Calculated properties

crystal & symmetry & system & theory & remark & average volume per atom [Å3/atom] & measured \\
\hline
PbCdGeO$_4$ & No. 26 & - & SCAN+rVV10 & - & 13.8 & - \\
CsF$_2$ & No. 139 & - & WC & - & 20.6 & - \\
Ba$_4$SbTe$_2$Cl & No. 139 & - & r2SCAN+D4 & - & 42.1 & - \\
Si$_3$Ge$_7$ & No. 160 & - & GFN1-xTB (tight binding) & - & 23.6 & - \\
In$_3$ScZn$_2$O$_8$ & No. 166 & - & DFT-PBEsol & - & 12.4 & - \\
LiNbO3-type magnesium titanate & - & +1% equibiaxial strain in (10$\bar{1}$0) & DFT-PBEsol & - & 10.3 & unstrained MgTiO3 (R-3): volume 10.25 Å³/atom (diffraction) \\
Ga$_2$MgS$_3$Se & No. 1 & - & SevenNet-l3i5 (machine-learned potential) & - & 23.7 & - \\
Ga$_5$P$_3$As$_2$ & No. 119 & - & DFT (LDA) & - & 20.7 & - \\
chalcopyrite AlGaAs$_2$ & - & - & DFT (LDA) & - & 22.4 & - \\
beta-silicon nitride & - & under 6 GPa & r2SCAN+rVV10 & - & 10.1 & Si3N4 (P63/m) at ambient pressure: volume 10.39 Å³/atom (150 K, diffraction) \\
RhAgS$_2$ & No. 166 & - & DFT (LDA) & - & 18.3 & - \\
SiH3I & Pmn21 & at 1.5 GPa & r2SCAN+D3(BJ) & - & 16.9 & SiH3I (P21/c) at ambient pressure: volume 19.59 Å³/atom (diffraction) \\
ZnAu$_2$Mg$_3$ & No. 65 & - & PET-OMat-S (machine-learned potential) & - & 18.0 & - \\
Sc2SbBi & P63/mmc & at 2 GPa & DFT-PBEsol & - & 24.8 & - \\
CuKS & No. 63 & - & N12 & - & 21.2 & - \\
AlZn$_3$ & No. 2 & - & DFT-r2SCAN & - & 14.9 & - \\
CsNa2As & R-3m & - & DFT-r2SCAN & - & 34.3 & - \\
Ga$_3$P$_2$Sb & No. 8 & - & SevenNet-0 (machine-learned potential) & - & 23.2 & - \\
HoBa$_2$SbO$_6$ & No. 225 & -4.5% equibiaxial strain in (001) & DFT-r2SCAN & not the ground state & 14.1 & - \\
Ni2In-type calcium hydride & - & input structure: Cmcm, No. 63 & TPSS & - & 10.9 & CaH2 (Pnma): volume 12.23 Å³/atom (293 K, diffraction) \\
Mg$_3$HgSe$_3$Te & No. 156 & -2.4% equibiaxial strain in (11$\bar{2}$0) & PET-OMat-S+D3(BJ) (machine-learned potential) & - & 27.6 & - \\
ZnCdTe$_2$ & No. 26 & - & DFT-PBEsol & - & 30.9 & - \\
BaCa & P-3m1 & - & DFT-PBEsol & - & 48.4 & - \\
Ge$_2$N$_2$O & No. 36 & +2% strain applied along the [010] axis & DFT-PBEsol & - & 14.0 & unstrained Ge2N2O (Cmc21): volume 13.68 Å³/atom (diffraction) \\